First-principles data

When Li2SnSiS4 (space group I-42m) is calculated with HSE06 hybrid DFT, the calculated electronic band gap is 2.6 eV. When Au2Ga (space group Cmc2_1, #36) is calculated with DFT (PBEsol), the calculated electronic band gap is 0.0 eV. When Cu2SnTeS2 (space group Cmc2_1, #36) is calculated with HSE06 hybrid DFT, the calculated electronic band gap is 0.7 eV. We ran HSE06 hybrid DFT on YBiTe3 (space group R3m) and found that its calculated electronic band gap is 1.4 eV. When Pd2Ga (space group Pnma) is calculated with HSE06 hybrid DFT, the calculated electronic band gap is 0.0 eV. When Ag2PbTeS2 (space group Imm2, #44) is calculated with HSE06 hybrid DFT, the calculated electronic band gap is 0.1 eV. When Bi2O2(TeO3) (Aem2) is measured, the band gap is 3.21 eV. We ran r2SCAN meta-GGA on smirnite (Bi2O2(TeO3)) and found that its calculated electronic band gap is 2.7 eV. When double perovskite Sr2CuTeO6 is calculated with HSE06 hybrid DFT, the calculated electronic band gap is 3.6 eV. We ran HSE06+D3 on GaGeTe (space group P-3m1, #164) and found that its calculated electronic band gap is 1.2 eV. When Rb2Sn2Te3 (space group P2_1/c, #14) is calculated with HSE06 hybrid DFT, the calculated electronic band gap is 1.5 eV. When KNa2CuO2 (space group I4mm, #107) (without spin polarization) is calculated with r2SCAN meta-GGA, the calculated electronic band gap is 2.0 eV. Experimentally, CuSCN (P63mc) has a band gap of 3.6 eV. When β-CuSCN (space group P6_3mc, #186) is calculated with HSE06 hybrid DFT, the calculated electronic band gap is 3.2 eV. When Lu16Zr15SiO56 (space group Cm) is calculated with HSE06 hybrid DFT, the calculated electronic band gap is 5.8 eV. When Pb8Ti7ReO24 (space group Pm-3m) is calculated with HSE06 hybrid DFT, the calculated electronic band gap is 1.6 eV. When Sc2Co (space group I4/mcm, #140) is calculated with r2SCAN meta-GGA, the calculated electronic band gap is 0.0 eV. When ScIn3S6 (space group R-3, #148) is calculated with HSE06 hybrid DFT, the calculated electronic band gap is 2.2 eV.